Ca4GaNi4 [No. 12] / r²SCAN / formation energy from the elements -0.22 eV per atom
ordered CdS0.8Se0.2 [No. 87], +1% uniaxial strain along [001] / vdW-DF-C09 / V/N 20.7 A^3/atom
FeNi7B4 [Cmm2], +1.5% shear strain between [001] and [010] / HSE / electronic DOS in a window of about ±0.4 eV centered on the Fermi energy 0.238 states/eV per atom / spin polarization ratio near the Fermi energy -11.50 % / largest atomic spin magnetic moment 3.030 μB
Ir6Cu3AlIn2 [C2/m] / PET-OMat-S (machine-learned potential) (remark: without LO-TO splitting) / highest Γ-point phonon frequency 329 cm-1
PtS4Se2Ti2 [No. 8] / rev-vdW-DF2 / V/N 19.9 A^3/atom
GeF4 (germanium tetrafluoride) [No. 15] / HSE06+D3(BJ) / V/N 15.5 A^3/atom; vs measured: GeF4 (I-43m): volume = 16.50 Å³/atom (diffraction)
Ba3HfO7Sn [No. 107] / G0W0+BSE / refractive index n at 589 nm with electron-hole interaction 2.112
Co7Ni5 [No. 25], +3% uniaxial strain along [001] / r²SCAN / magnetic moment 1.34 μB per atom